compound; space group; system; measured; theory; mean atomic volume [Å^3/atom]
TaNbO₅ (tantalum niobium oxide); No. 63; -; -; PBE; 19.1
vacancy-ordered double perovskite SnRb₂Cl₆; -; uniaxial strain ε = +3% along [110]; unstrained SnRb2Cl6 (Fm-3m): volume 28.94 Å³/atom (diffraction); PBEsol; 29.0
Zn3S2Se; Cc; -0.8% uniaxial strain along [100]; -; LDA; 19.3
intermetallic BeNi; No. 221; biaxially strained by +1.6% in the (001) plane; -; LAK; 9.1